Q: What does PBE+D3(BJ) give for Au2AgIn2 (space group #156) (remark: doubtful)?
A: The near-Fermi-level density of states (DOS, window half-width ≈ 0.2 eV) is 0.332 states/eV per atom.

Q: What does PBE give for cubic perovskite LaAlO3 (remark: doubtful)?
A: The reciprocal of the direction-averaged inverse hole effective mass is 0.920 m₀.

Task: estimate the PBEsol result for ScMg (space group #221) (on the lattice of ScAg).
Answer: nearest-neighbor distance averaged over all atoms 2.930 Å and avg. NN distance at the Mg site (8 neighbors) 2.930 Å

Q: What does PBE+rVV10L give for NbZrTi2Si4 (space group #47) (remark: doubtful: it includes the strain energy of another functional's geometry)?
A: The formation enthalpy is -0.49 eV/atom.

Task: estimate the r2SCAN+rVV10 result for TaNbS2Te2 (space group #187).
Answer: near-Fermi-level density of states (DOS, window half-width ≈ 0.2 eV) 0.816 states/eV per atom

Task: estimate the PET-OMAD-S (machine-learned potential) result for FeSi-type CoSi (on the lattice of CoGe).
Answer: longitudinal wave speed c_L in a polycrystal 5.864 km/s, polycrystalline transverse sound velocity 3.538 km/s and θ_D^el 510.2 K
When unstrained CoSi (B20, P213) is measured, the Debye temperature is 625 K (from elastic constants).

Task: estimate the HSE06@PBE result for antifluorite K2ReBr6 (+2% biaxial strain in the (111) plane, other dimensions held) (remark: not the ground state).
Answer: calculated bandgap 2.61 eV

Q: What does HSE03 give for α-GeTe (-1% biaxial strain in the (0001) plane)?
A: The calculated bandgap is 0.40 eV.
In the lab, unstrained GeTe (R3m) shows an optical gap of 0.8 eV (crystalline, approximate absorption edge, probably Burstein-shifted above the true gap).

Task: estimate the r2SCAN result for a sheet of In2SeS (+1% biaxial strain in its plane).
Answer: electron band mass 0.22 m₀

Task: estimate the PBE+D3(BJ) result for AlCl3 (space group #12) (-1.5% biaxial strain in the (001) plane).
Answer: length of lattice vector a 5.846 Å, lattice constant b 10.12 Å, unit-cell edge length c 6.192 Å, ρ 2.541 g/cm³, nearest-neighbor distance averaged over all atoms 2.319 Å and minimum first-shell coordination distance d_min of Cl 2.318 Å
Experiment gives AlCl3 (C2/m) a = 5.914, b = 10.234, c = 6.148 Å (diffraction structure refinement, on the paper's own axes). Experiment gives unstrained AlCl3 (C2/m) a density of 2.44 g/cm³ (given as relative density).

Task: estimate the MACE-MPA-0+D3(BJ) (machine-learned potential) result for CaMgPCl (space group R3m).
Answer: elastic constant C11 89.80 GPa, elastic constant C12 42.09 GPa, elastic constant C13 23.23 GPa, elastic constant C33 53.18 GPa and elastic constant C44 3.58 GPa

Task: estimate the PBEsol result for rhombohedral Ni3Se2 (space group #155) (-1.5% biaxial strain in the (0001) plane).
Answer: calculated bandgap 0.00 eV

Task: estimate the PBE result for cubic GeSe.
Answer: formation enthalpy -0.22 eV/atom
Experiment gives GeSe (Pnma) a formation enthalpy of -50.3 kJ/mol, or -0.26066 eV/atom (298.15 K).

Q: What does PBE give for AlTaO4 (space group #119)?
A: The static k value is 16.9.

Task: estimate the PBE0@PBE result for 4H-SiC (at 15 GPa).
Answer: calculated bandgap 3.87 eV
Experimentally, SiC (4H polytype, P63mc) at ambient pressure has a band gap of 3.26 eV.

Task: estimate the PBEsol result for MgCd2ZnS4 (space group P3m1) (+1% biaxial strain in the (0001) plane).
Answer: strain component in the direction normal to (0001) -0.803 %

Q: What does MACE-MPA-0 (machine-learned potential) give for Ti3Ta3Al2C4 (space group #156)?
A: The bulk modulus B_0 is 193 GPa.

Task: estimate the PBE result for YbSnWO6 (space group #99).
Answer: formation enthalpy -2.17 eV/atom

Task: estimate the PET-OMAD-S+D3(BJ) (machine-learned potential) result for InGa3SeS3 (space group #156) (+1.6% biaxial strain in the (0001) plane).
Answer: lowest optical phonon frequency at Γ (imaginary shown as negative) 25.92 cm⁻¹

Task: estimate the LDA result for HgCdSeTe (space group Pmm2) (on the lattice of HgZnSeTe).
Answer: lowest optical phonon frequency at Γ (imaginary shown as negative) -28.78 cm⁻¹

Q: What does r2SCAN give for PbMnCl6 (space group #51) (remark: doubtful: it includes the strain energy of another functional's geometry)?
A: The formation enthalpy is -1.03 eV/atom.

Task: estimate the PBEsol result for SnHfO3 (space group #221).
Answer: volume per atom 13.8 Å^3/atom

Task: estimate the PBEsol result for In6P5As (space group #8) (+2% uniaxial strain along [001], other dimensions held).
Answer: nearest-neighbor distance averaged over all atoms 2.561 Å, minimum first-shell coordination distance d_min of As 2.620 Å and maximum distance from As to its first-shell neighbors 2.639 Å

Q: What does PET-OMat-S (machine-learned potential) give for Ga3AlAs4 (space group I-42m) (+1% biaxial strain in the (100) plane)?
A: The volume per atom is 24.0 Å^3/atom.